DFT results

DFT (r2SCAN) run on Ba2Sb2O5 (P21/c), biaxial ε_∥ = -1%, (001) plane finished: volume = 17.6 Å³ per atom
PET-OMat-S (machine-learned potential) run on Pt6GeSi2 (P-6), biaxial ε_∥ = -1.5%, (0001) plane finished: energy relative to the unstrained cell = 5.319 meV/atom, mean in-plane stress, positive in tension = -3.772 GPa
revPBE run on Fe4N (Pm-3m), ε_[001] = -0.5%, uniaxial finished: density of states within about 0.2 eV of the Fermi level = 1.277 states/eV per atom, spin polarisation near the Fermi level = -35.16 %, largest spin moment on one atom = 2.926 μB [measured: unstrained Fe4N (γ' antiperovskite, Pm-3m): ordered moment 2.01 μB (for Fe, face-centre site Fe II)]
DFT (PBEsol) run on Y2SiWO8 (I-4), +1.5% uniaxial strain along [001], other dimensions held finished: energy relative to the unstrained cell = 1.678 meV/atom, uniaxial stress, positive in tension = 3.471 GPa
PBE+U run on Sr3Mn2SbO8 (Pmm2) finished: largest spin moment on one atom = 3.660 μB
DFT (PBEsol) run on NbSnSe2Te2 (P-6m2), P = 3 GPa finished: density of states within about 0.2 eV of the Fermi level = 0.515 states/eV per atom
PBE+U run on BaEuHg2S4 (Pmc21) finished: net moment = 0.88 μB per atom
DFT (PBE) run on HfZrO4 (Pmmn), +3% uniaxial strain along [010], other dimensions held finished: energy relative to the unstrained cell = 10.20 meV/atom, uniaxial stress, positive in tension = 9.554 GPa
DFT (PBEsol) run on Ba3SnTi2O9 (Amm2) finished: computed smallest direct gap = 2.735 eV
DFT (PBEsol) run on Co (Fm-3m) finished: density of states within about 0.2 eV of the Fermi level = 1.148 states/eV per atom, mean Fermi velocity = 3.727 10⁵ m/s, spin polarisation near the Fermi level = -73.55 %, shear modulus (Hill average) = 118.2 GPa, Young's modulus (Hill average) = 306.0 GPa, elastic constant C11 = 341.8 GPa [measured: Young's modulus 199.7 GPa (β (fcc), 298 K), C11 225 GPa (298 K); Co (P63/mmc): shear modulus 74.82 GPa (polycrystal, 298 K)]
PET-OMat-S (machine-learned potential) run on CoNiIn2 (P4/mmm), (100) biaxial strain, ε_∥ = +2%, ε_⊥ = 0 finished: energy relative to the unstrained cell = 8.763 meV/atom, mean in-plane stress, positive in tension = 4.304 GPa
DFT (PBE) run on antiperovskite MgCCo3, opposite spins on successive (111) layers finished: volume = 10.7 Å³ per atom